First-principles data

| crystal | symmetry | case | method | remark | result | experiment |
|---|---|---|---|---|---|---|
| VTa₂NbO₈ | Cmm2 | biaxial ε∥ = +2%, (001) plane | DFT-PBEsol | - | total magnetic moment per atom 0.25 Bohr magnetons per atom | - |
| Ga₂YN₃ | Immm | - | DFT-PBE | - | volumetric mass density 6.456 g/cm^3; mean distance to the closest neighbouring atom 2.146 Å; cell length a 3.148 Å; unit-cell parameter b 4.723 Å; c-axis length 9.356 Å; mean bond length between the Ga site and its 6 nearest neighbours 2.226 Å | - |
| BaScNiF7 | C2/c | - | PBE+U | - | cell volume per atom 14.4 Å^3/atom | - |
| tiemannite (mercury selenide) | - | biaxial ε∥ = -1.2%, (001) plane | Stillinger-Weber (force field) | - | cell volume per atom 27.9 Å^3/atom | unstrained HgSe (F-43m): volume = 28.07 Å³/atom (diffraction) |
| Hg₄Cr₂As₃I₃ | Pm | (100) biaxial strain, ε∥ = +1.5%, ε⊥ = 0 | DFT-PBEsol | - | mean distance to the closest neighbouring atom 2.585 Å; shortest bond length from Hg to its first coordination sphere 2.518 Å; longest Hg–neighbour distance in the first coordination sphere 3.370 Å | - |
| ordered Mg₇Al₀.₅Ga₀.₅ | Amm2 | +3% shear deformation between [100] and [001] | DFT-PBEsol | - | mean distance to the closest neighbouring atom 3.039 Å; shortest bond length from Ga to its first coordination sphere 2.998 Å; longest Ga–neighbour distance in the first coordination sphere 3.174 Å | - |
| Ge₇Si₅ | R3 | - | DFT (LDA) | doubtful: it includes the strain energy of another functional's geometry | formation energy per atom 0.03 eV per atom | - |
| Sn6SSe5 | P2/m | - | SevenNet-l3i5 (machine-learned potential) | - | compression modulus 50 GPa | - |